DFT results

β-Al2SrO4 (P63, #173)
functional: r2SCAN
formation energy: -3.3 eV atom⁻¹
measured: Al2SrO4 (SOL-A): formation enthalpy = -559.4 kcal/mol (298 K)

Y2MoO5 (P-1)
functional: r2SCAN
formation energy: -3.2 eV atom⁻¹

Cu2GaAlS4 (I-4)
functional: the RPA on formation and cohesion (on r2SCAN's orbitals)
RPA energy of formation ΔEf: -0.89 eV atom⁻¹
RPA cohesive energy: 3.81 eV atom⁻¹

GeRuSiO6 (P-31m, #162)
functional: r2SCAN
cell volume per atom: 9 Å³ per atom

DyMn2Co3 (P63mc)
functional: r2SCAN
cell volume per atom: 15 Å³ per atom

B2 RbBr
functional: r2SCAN+rVV10
cell volume per atom: 34 Å³ per atom
measured: RbBr (Fm-3m): volume = 40.65 Å³/atom (diffraction)

Zr2Ba5P3 (P-6m2, #187)
functional: r2SCAN
calculated energy gap: 0.0 eV

Mo3Fe4O14 (P42/mcm, #132)
functional: r2SCAN+U
net magnetization after relaxing the spin orientations: 0.25 T
energy of the FM state above the lowest magnetic order (collinear or noncollinear): 154 meV per magnetic atom

In2FeMnO6 (Pnma, #62)
functional: r2SCAN+U+rVV10
mass per unit volume: 6.23 g/cm3
energy relative to competing phases: 1 meV/atom

Cu3La2SrO7 (Pbam, #55)
functional: r2SCAN+U
net spin moment: 0.0 μ_B/atom

LiNa5B6O12 (C2, #5)
functional: r2SCAN
mass per unit volume: 3.18 g/cm3
energy relative to competing phases: 76 meV/atom
cohesive energy (E_coh): 5.64 eV atom⁻¹

wurtzite GaAs (P63mc, #186)
functional: r2SCAN+rVV10
mass per unit volume: 5.34 g/cm3
cohesive energy (E_coh): 3.48 eV atom⁻¹
measured: GaAs (F-43m): cohesive energy = 3.26 eV per atom (printed per chemical bond, four bonds per atom pair); GaAs (zincblende, F-43m): density = 5.317 g/cm³ (300 K)

Co2IrBi (P21/m)
functional: r2SCAN+rVV10
remark: the magnetic order is undecided
largest atomic magnetic moment: 2.09 μ_B
magnetization: 0.75 T
Fermi-level spin polarization magnitude: 29 %

K3TlAt4 (P63/mmc), (10-10) surface
functional: r2SCAN+rVV10
surface energy σ: 0.1 J/m²

CdGe5Mo2O12 (P312)
functional: r2SCAN+U
cell volume per atom: 14 Å³ per atom

NbZr2Ge2 (P4/mbm, #127)
functional: r2SCAN
compression modulus: 150 GPa

AuGeN (P21/m)
functional: r2SCAN
formation energy: 0.0 eV atom⁻¹

Sc4B (I4/mmm)
functional: r2SCAN
net spin moment: 0.2 μ_B/atom

Ni2ZnGeO5 (R-3m, #166)
functional: r2SCAN+U
net spin moment: 0.1 μ_B/atom

GaBa2O3 (P63mc, #186)
functional: r2SCAN
largest atomic magnetic moment: 0.23 μ_B
magnetization: 0.00 T
energy change from FM to the most stable non-FM ordering: -32 meV per magnetic atom

V2TiO6 (C2/m, #12)
functional: r2SCAN+U
cell volume per atom: 11 Å³ per atom

Ti17CrO3 (R3m), double counting: fixed, bands: r2scan, kelvin: 600
functional: r2SCAN+DMFT at 600 K with a fixed double counting, paramagnetic
Eg (DMFT, paramagnetic): 0.0 eV
largest instantaneous local magnetic moment along one axis from DMFT: 2.79 μ_B

RuRh2O6 (103) (P42/mnm, #136)
functional: r2SCAN
electron work function: 5.6 eV

NiTa3Nb2N6 (P-6m2)
functional: r2SCAN
formation energy: -1.0 eV atom⁻¹